Simulation summary

* Cu6 Sn5 (C2/c): PBEsol isotropic modulus of rigidity 41.8 GPa, effective isotropic Young modulus Y 110 GPa, isotropic Poisson ratio ν 0.311, elastic tensor component C11 163 GPa, elastic tensor component C12 68.0 GPa, elastic tensor component C13 63.6 GPa [measured: shear modulus 32.68 GPa (293 K, from Young's modulus and Poisson's ratio measured in compression), Young's modulus 85.56 GPa (293 K, static compression test), Poisson's ratio 0.31 (ultrasonic pulse-echo)]
* half-Heusler LaPdBi: RPBE isotropic modulus of rigidity 29.6 GPa, effective isotropic Young modulus Y 76.9 GPa, isotropic Poisson ratio ν 0.298, elastic tensor component C11 110 GPa, elastic tensor component C12 40.0 GPa, elastic tensor component C13 40.0 GPa [measured: Young's modulus 83 GPa (half-Heusler, polycrystal, PEM)]